First-principles data

HSE06 run on GeSiC2 (P-4m2) finished: theoretical energy band gap = 2.35 eV
LDA run on rock-salt SnS (Fm-3m), on the lattice of SnSe finished: theoretical energy band gap = 0.00 eV; vs measured: unstrained SnS (orthorhombic (GeS-type, Pnma)): band gap 1.09 eV (single crystal, 300 K, optical absorption)
PBE+D3(BJ) run on monoclinic Sn4Se5S3 (Cm) finished: theoretical energy band gap = 0.41 eV
HSE06@PBE run on o-HfO2 (Pca21), -1% uniaxial deformation along [100] finished: theoretical energy band gap = 6.21 eV; vs measured: unstrained HfO2 (phase not stated): band gap 5.68 eV